Computed values

Calculations on m-HfO2 (+5.4% shear strain between [100] and [010]) with PBE (remark: doubtful) yield a hole mass (harmonic mean over directions) of 2.422 m_e.

With MACE-MPA-0 (machine-learned potential), we obtain for ordered In0.2Ga0.2Al0.6N (space group R3m) (-1% biaxial strain in the (0001) plane) a volume of 11.6 Å³/atom.

Calculations on As2 Pb1 Sn1 (space group R3m) with LDA (remark: without LO-TO splitting) yield a highest zone-center phonon of 253 cm-1.

With PBEsol, we obtain for CsCl-type RuAl (+1% biaxial strain in the (111) plane) a volume of 13.4 Å³/atom. As measured, unstrained RuAl (Pm-3m) has a volume of 13.39 Å³/atom (diffraction).

With PBEsol, we obtain for Na2AgI3 (space group P-3m1) (remark: without LO-TO splitting) a highest zone-center phonon of 179 cm-1.

Calculations on a sheet of FeBr2 (+4% biaxial strain in its plane) with HSE06 yield a magnetic moment of 1.33 μB/atom.

With PBEsol, we obtain for Pd1 S1 Se1 (space group Pca2_1) (+1.12% shear strain between [010] and [001]) an energy relative to the unstrained cell of 0.046 meV/atom and a shear stress of 0.067 GPa.

Calculations on ordered Ge0.875Sn0.125 (space group P3m1) (-3% biaxial strain in the (0001) plane) with PBE yield an energy relative to the unstrained cell of 20.74 meV/atom and a mean in-plane stress, positive in tension of -4.318 GPa.

Calculations on Nb2 O9 Pb3 Zr1 (space group P4/mmm) with r2SCAN yield a lattice constant a of 4.090 Å, a lattice constant c of 12.30 Å, a density of 8.415 g/cm³, a mean distance to the nearest neighbour of 2.203 Å, a shortest distance from Zr to its first shell of neighbours of 2.045 Å and a longest distance from Zr to its first shell of neighbours of 2.109 Å.

With rev-vdW-DF2, we obtain for Li1 P1 S3 (space group C2/m) (remark: doubtful: it includes the strain energy of another functional's geometry) a formation energy of -0.68 eV/atom.

Calculations on Ba2 O6 Pb1 Sn1 (space group Fm-3m) (-0.8% biaxial strain in the (110) plane) with PBEsol yield an energy relative to the unstrained cell of 1.716 meV/atom and a mean in-plane stress, positive in tension of -2.209 GPa.

With PW91, we obtain for hexagonal WSi2 (space group P6_222) (+1.6% biaxial strain in the (0001) plane) an energy relative to the unstrained cell of 7.952 meV/atom and a mean in-plane stress, positive in tension of 5.636 GPa.

With PBEsol, we obtain for HfZr3Ti2N6 (space group P-3m1) (+3% uniaxial strain along [11-20]) a lattice constant a of 3.150 Å, a lattice constant c of 15.19 Å, a density of 7.902 g/cm³, a mean distance to the nearest neighbour of 2.185 Å, a shortest distance from N to its first shell of neighbours of 2.137 Å and a longest distance from N to its first shell of neighbours of 2.298 Å.

Calculations on ordered Mg0.25Cd0.5Zn0.25S (space group Pmmm) (at 3 GPa) with PBE yield a lattice constant a of 3.742 Å, a lattice constant b of 5.290 Å, a lattice constant c of 7.477 Å, a density of 4.967 g/cm³, a mean distance to the nearest neighbour of 2.629 Å and a shortest distance from S to its first shell of neighbours of 2.610 Å.

With PBE+D3(BJ), we obtain for ordered In0.5Ga0.5S (space group P-3m1) (+0.75% biaxial strain in the (0001) plane) a strain normal to the (0001) plane of -0.437 %.

With WC, we obtain for a two-dimensional (2D) nanosheet of S2 W1 (-0.8% biaxial strain in its plane) a calculated band gap of 1.98 eV.